DFT results

When YFeCu (Imma) ((001)-plane biaxial strain: -2%) is calculated with PBE, the longest distance from Y to its first shell of neighbours is 3.173 Å and the strain normal to the (001) plane is 2.148 %. When In3GaPAs3 (Pmm2) is calculated with PBEsol, the lattice constant a is 4.190 Å, the lattice constant b is 4.194 Å, the lattice constant c is 11.89 Å, the density is 5.325 g/cm³ and the mean distance to the nearest neighbour is 2.545 Å. When Y2InN3 (P-3m1) is calculated with PBEsol (remark: doubtful), the hole mass (harmonic mean over directions) is 0.550 m_e. We ran PBE+U on K3Co2Nb3O12 (P-62m) and found that its net moment is 0.00 μB per atom. We ran revPBE+D3(BJ) on Ga5AlN5P (P3m1) (+2.25% shear strain between [1-100] and [11-20]) and found that its density of states within about 0.4 eV of the Fermi level is 0.046 states/eV per atom. When SbAuNiSn (P3m1) is calculated with PBE, the volume is 20.5 Å³ per atom. We ran PBEsol on Al2O3 (R-3) and found that its calculated band gap is 5.81 eV. Experiment gives Al2O3 (phase not stated) a band gap of 8.8 eV (direct). When Ta3WC2N2 (Cm) is calculated with PBE, the density of states within about 0.2 eV of the Fermi level is 0.391 states/eV per atom. When rock-salt lanthanum antimonide (Fm-3m) ((001)-plane biaxial strain: -2%) is calculated with PET-OMat-S (machine-learned potential), the lowest optical phonon at the zone centre (negative if imaginary) is 99.01 cm⁻¹. When melonite (nickel ditelluride) is calculated with rev-vdW-DF2, the volume is 22.6 Å³ per atom. In the lab, it shows a volume of 22.94 Å³/atom (diffraction). When Co2NiAl6 (P-3m1) is calculated with LDA, the energy of formation is -0.38 eV per atom. When rock-salt zirconium nitride ((001)-plane biaxial strain: -3%) is calculated with SCAN, the density of states within about 0.2 eV of the Fermi level is 0.306 states/eV per atom, the mean Fermi velocity is 10.65 10⁵ m/s, the energy relative to the unstrained cell is 46.57 meV/atom and the mean in-plane stress, positive in tension is -22.73 GPa. When ordered Ta0.5Nb0.5W (C2/m) (C2/m ordering, 67% unlike pairs) is calculated with PET-OMat-S (machine-learned potential), the shear modulus (Hill average) is 67.08 GPa, the Young's modulus (Hill average) is 183.4 GPa, the highest zone-centre vibration of the computed cell is 234.0 cm⁻¹ and the energy relative to the P2/m order is -0.305 meV/atom. We ran PBEsol on Ba2Hf2P3F3 (P-6m2) and found that its energy of formation is -1.93 eV per atom. When ordered Hf0.5Ti0.5Ge (Pmma) ((001)-plane biaxial strain: +1.2%) is calculated with PBEsol, the longest distance from Ge to its first shell of neighbours is 3.071 Å and the strain normal to the (001) plane is -1.534 %. We ran r²SCAN on GaAlO3 (R-3) and found that its energy of formation is -2.69 eV per atom. We ran r²SCAN on PtNiAgCu5 (Pmm2) (+1.5% strain applied along the [001] axis) and found that its density of states within about 0.2 eV of the Fermi level is 0.404 states/eV per atom. We ran PBEsol on Ba2ZrPbO6 (Fm-3m) and found that its volume is 15.3 Å³ per atom. When ordered Hf0.25Zr0.75Si (Pm) is calculated with PET-OMat-S (machine-learned potential), the bulk modulus is 141 GPa. When 3R-copper aluminum oxide is calculated with LDA, the shear modulus (Hill average) is 87.72 GPa, the Young's modulus (Hill average) is 229.0 GPa, the elastic constant C11 is 318.7 GPa, the elastic constant C12 is 81.15 GPa and the elastic constant C13 is 104.6 GPa. When Sb2SSeI2 (P21/m) is calculated with PET-MAD-S 1.6+D3(BJ) (machine-learned potential) (remark: without LO-TO splitting), the top optical phonon is 316 cm⁻¹. We ran PW91 on LiScHf2O6 (Pmm2) (remark: doubtful) and found that its hole mass (harmonic mean over directions) is 5.385 m_e. When Sr2ZrPbO6 (P4/mmm) is calculated with LDA, the calculated band gap is 1.71 eV. We ran PBE on ZrWFe2Si2 (Pm) and found that its energy of formation is -0.49 eV per atom. We ran LDA on Li2SnWO6 (R3) and found that its calculated smallest direct gap is 2.977 eV. We ran GFN1-xTB (tight binding) on NbW2MoS8 (P3m1) (at 1 gigapascals) and found that its volume is 16.7 Å³ per atom. We ran PBEsol on lead zirconate (Amm2) (at 1.5 gigapascals) and found that its lattice constant a is 4.101 Å, its lattice constant b is 5.846 Å, its lattice constant c is 5.967 Å, its density is 8.042 g/cm³, its mean distance to the nearest neighbour is 2.090 Å and its shortest distance from Zr to its first shell of neighbours is 2.009 Å. Experiment gives PbZrO3 (Pbam) at ambient pressure a density of 8.3 g/cm³. Experiment gives PbZrO3 (Amm2) a = 4.134, b = 5.89, c = 5.897 Å (diffraction, on the paper's own axes). When PdP2 (C2/c) (+1% biaxial strain in the (001) plane) is calculated with PBEsol, the volume is 16.6 Å³ per atom. When γ-sodium ferrite is calculated with PBEsol, the volume is 13.7 Å³ per atom. Experiment gives NaFeO2 (Pna21) a volume of 13.60 Å³/atom (diffraction). We ran MACE-MPA-0 (machine-learned potential) on KLaSn2O6 (P4/mmm) and found that its shear modulus (Hill average) is 82.01 GPa, its Young's modulus (Hill average) is 207.6 GPa, its Poisson's ratio (Hill average) is 0.266, its longitudinal speed of sound in a polycrystal is 6.465 km/s, its transverse speed of sound in a polycrystal is 3.652 km/s and its elastic Debye temperature is 504.1 K. We ran SCAN on CaPbNb2O6 (P4/mmm) (remark: doubtful: it includes the strain energy of another functional's geometry) and found that its energy relative to the P4mm structure is 3.62 meV/atom. We ran HSE06@PBE on an ultrathin sheet of BiSbSe3 and found that its calculated smallest direct gap is 1.485 eV.